HSE06 hybrid DFT predicts that monoclinic Na2SmAcTe4 (No. 10) (remark: 4f levels left out) has a calculated smallest direct band-gap energy E_g,dir of 2.04 eV, a calculated band gap with SOC of 1.74 eV and a calculated smallest same-k valence-to-conduction gap with SOC of 1.76 eV. r2SCAN meta-GGA predicts that LaMg7Ni5 (Imm2) has a lanthanum electric field gradient (V_zz) of -1.17 ×10²¹ V/m², a La quadrupolar asymmetry parameter η_Q of 0.33, a magnitude of the La quadrupole coupling constant of 5.82 MHz and a highest-frequency La NQR line of 1.23 MHz. r²SCAN + spin-orbit coupling predicts that monoclinic SrPt(PO4)2 (No. 12) has a r2SCAN+SOC band gap of 2.14 eV. r²SCAN+rVV10 predicts that triclinic C14H10N4O6Zn (No. 2) has a volume of 10.2 Å³/atom. As measured, it has a volume of 10.80 Å³/atom (150 K, diffraction). r2SCAN meta-GGA gives orthorhombic La3Y (No. 65) a ΔE_f of 0.02 eV atom⁻¹. r²SCAN shifted to the HSE06 gap predicts that AgSbOS (P21) has a calculated absorption onset energy minus bandgap of 0.62 eV, a photon energy at which the direct absorption coefficient reaches 10 μm⁻¹ of 3.20 eV, an α_direct at λ = 589 nm of 2.8 per μm and a maximum theoretical PV efficiency for a 0.5-micrometer-thick absorber (direct absorption only) of 13.2 %. r2SCAN meta-GGA predicts that orthorhombic Sc3Mg2Ru (No. 65) has a perceptual lightness L* of 79, a CIELAB a* of -2, a b* value of 6 and a chroma C* of 6. r2SCAN meta-GGA gives Sr8GaRh3O16 (I-42m) an average net Bader charge per Sr atom of 1.60 e, an average net Bader charge per Ga atom of 2.01 e, an average net Bader charge per Rh atom of 1.66 e and an average net Bader charge per O atom of -1.24 e. r2SCAN meta-GGA gives MnPd3Pt4 (C2/m) (remark: metallic, and in good metals electrons carry most of the heat) a B/G of 3.30, a longitudinal acoustic velocity of 4.36 km/s, a S-wave velocity V_S of 2.03 km/s, an average sound velocity of 2.28 km/s, a Debye temp. of 275 K and a lower limit of lattice thermal conductivity of 0.77 W m⁻¹ K⁻¹. r²SCAN+rVV10 predicts that tetragonal Ba3CaS4 (No. 123) has a distance to the convex hull of 70 meV atom⁻¹, a cohesive energy per atom of 5.04 eV atom⁻¹ and a mass per unit volume of 3.95 g/cm^3. r2SCAN meta-GGA predicts that CaSb3O(PO4)3 (P21/m) has a volume of 15.2 Å³/atom. r2SCAN meta-GGA gives tetragonal Zr2Co2Ir2ZnIn (No. 115) a Zr 4d projected DOS at the Fermi level (states/eV per Zr atom) of 0.33, a Co 3d projected DOS at the Fermi level (states/eV per Co atom) of 0.24, an Ir 5d projected DOS at the Fermi level (states/eV per Ir atom) of 0.22, a Zn 3d projected DOS at the Fermi level (states/eV per Zn atom) of 0.009, an In 5s projected DOS at the Fermi level (states/eV per In atom) of 0.022 and an In 5p projected DOS at the Fermi level (states/eV per In atom) of 0.19. r2SCAN meta-GGA gives rhombohedral Y2MgRhO6 (No. 146) a largest spin magnetic moment in an atom-centered sphere of 0.53 μB. r2SCAN meta-GGA predicts that tetragonal YNbO4 (yttrium niobate) (No. 141) has an in-plane electron effective mass m*_ab of 1.2 m₀ and an effective electron mass in the c direction of 0.85 m₀. r2SCAN meta-GGA gives rhombohedral Y3RuZn8 (No. 160) a hyperbolic spectral bandwidth Δ(ħω) of 0.00 eV and an average interband ε₂ between 800 and 2500 nm of 43. r²SCAN+rVV10 shifted to the HSE06 gap predicts that Fr2AgInBr6 (Fm-3m) has a n(0) of 2.04, a clamped-ion dielectric permittivity ε(∞) of 4.14, an index of refraction at 589 nm of 2.19, a photon energy at which the direct absorption coefficient reaches 1 μm⁻¹ of 2.22 eV, a calculated absorption onset energy minus bandgap of 0.92 eV and a photon energy at which the direct absorption coefficient reaches 10 μm⁻¹ of 3.30 eV.